When GeSi2N4 (space group Pm) (-3.6% (100) biaxial strain, out-of-plane dimension fixed) is calculated with GFN1-xTB (tight binding), the hole mass (harmonic mean over directions) is 2.078 m_e, the energy relative to the unstrained cell is 41.10 meV/atom and the mean in-plane stress, positive in tension is -16.59 GPa.

When ScNiSb (space group F-43m) (lattice fixed to that of LuNiSb) is calculated with GGA-PBE, the calculated band gap is 0.23 eV. Experimentally, unstrained ScNiSb (F-43m) has a band gap of 0.38 eV (Arrhenius fit of resistivity).